{"compound": "CuAlTe2", "space_group": "I-42d", "system": "+3% biaxial strain in the (001) plane", "experiment": "unstrained CuAlTe2 (chalcopyrite, I-42d): band gap 2.06 eV (300 K)", "method": "TM", "calculated band gap Eg [eV]": 1.26}
{"compound": "UAsTe", "space_group": "P4/nmm", "experiment": "UAsTe (UGeTe type, I4/mmm): band gap 0 eV (metallic, no gap)", "method": "hybrid DFT (HSE06)", "calculated band gap Eg [eV]": 0.00}
{"compound": "Ni2AuIn2", "space_group": "P3m1", "system": "at 8 GPa", "method": "hybrid DFT (HSE06)", "calculated band gap Eg [eV]": 0.00}
{"compound": "SrMg₃PbN₄", "space_group": "P1", "system": "ordered Cm structure with 46% unlike-atom pairs", "method": "hybrid DFT (HSE06)", "remark": "doubtful: a label or description may not fit the structure that was computed", "calculated band gap Eg [eV]": 1.46}
{"compound": "2H-WTe2", "space_group": "P63/mmc", "system": "+0.75% uniaxial strain along [11-20]", "experiment": "WTe2 (Pmn21): band gap 0.07 eV (nanostructure, 1 layer, micro-focus laser ARPES at 30-40 K)", "method": "MN12-SX", "calculated band gap Eg [eV]": 1.30}
{"compound": "Fe₃Sn", "space_group": "P6₃/mmc", "system": "uniaxial ε_[11̄00] = +1%, ε⊥ = 0", "method": "PBEsol+DMFT", "calculated band gap Eg [eV]": 0.00}
{"compound": "RuPdAs", "space_group": "F4̄3m", "system": "fixed RuPdP cell", "method": "DFT (r2SCAN)", "calculated band gap Eg [eV]": 0.00}
{"compound": "Ni2GeO4", "space_group": "Fd-3m", "system": "+1.5% uniaxial strain along [110]", "method": "hybrid DFT (HSE06)", "calculated band gap Eg [eV]": 3.84}
{"compound": "HfFe₅", "space_group": "F4̄3m", "system": "(001) biaxial strain, ε = -2%", "method": "WC", "calculated band gap Eg [eV]": 0.00}
{"compound": "barium titanium selenide", "space_group": "P6₃/mmc", "experiment": "band gap 0.2 eV (polarised FTIR transmission)", "method": "DFT (PBEsol)", "calculated band gap Eg [eV]": 0.00}
{"compound": "Ti₅Sn", "space_group": "Cmmm", "method": "r2SCAN+SOC", "calculated band gap Eg [eV]": 0.00}
{"compound": "C₁₄H₁₂Cl₆Si₂", "space_group": "P1̄", "system": "(001) biaxial strain, ε = +1%", "method": "rVV10", "calculated band gap Eg [eV]": 3.94}
{"compound": "K₄Ta₃NbO₁₂", "space_group": "Im3̄m", "system": "(111) in-plane biaxial strain of +2%, no out-of-plane cell relaxation", "method": "hybrid DFT (HSE06)", "calculated band gap Eg [eV]": 3.15}
{"compound": "Ge₂Ga₂Se₅", "space_group": "P3̄m1", "method": "r2SCAN+rVV10", "calculated band gap Eg [eV]": 0.00}
{"compound": "Zr2FeAs2", "space_group": "P63/mmc", "method": "revTPSS", "calculated band gap Eg [eV]": 0.00}
{"compound": "MnN2Se2", "space_group": "C2/m", "system": "spins up-up-down", "method": "hybrid DFT (HSE06)", "calculated band gap Eg [eV]": 0.00}
{"compound": "In₂Ti₂Al₃Sb₇", "space_group": "R3m", "method": "hybrid DFT (HSE06)", "calculated band gap Eg [eV]": 0.00}
{"compound": "C5H12Cl2N2Pd", "space_group": "P212121", "system": "at 3 GPa", "method": "B3LYP", "calculated band gap Eg [eV]": 4.00}
{"compound": "TaPt₂", "space_group": "Fd3̄m", "system": "fixed TaCo₂ cell", "method": "hybrid DFT (HSE06)", "calculated band gap Eg [eV]": 0.00}
{"compound": "C₆H₂₂Br₄N₂Sn", "space_group": "P1̄", "system": "fixed C₆H₂₂Cl₄N₂Sn cell", "method": "HSE06+D3(BJ)", "calculated band gap Eg [eV]": 5.21}
{"compound": "KAlSe₂", "space_group": "I4/mcm", "system": "(001) biaxial strain, ε = +2.4%", "method": "B3LYP", "calculated band gap Eg [eV]": 4.22}
{"compound": "Zr4S6SeTe", "space_group": "P3m1", "method": "LAK", "calculated band gap Eg [eV]": 0.00}
{"compound": "CuSnSb₂", "space_group": "I4̄2d", "system": "(001) in-plane biaxial strain of +1.5%, no out-of-plane cell relaxation", "method": "DFT (r2SCAN)", "calculated band gap Eg [eV]": 0.00}
{"compound": "Al2BAs3", "space_group": "Imm2", "system": "+0.75% shear strain between [001] and [100]", "method": "r2SCAN+D3(BJ)", "calculated band gap Eg [eV]": 1.02}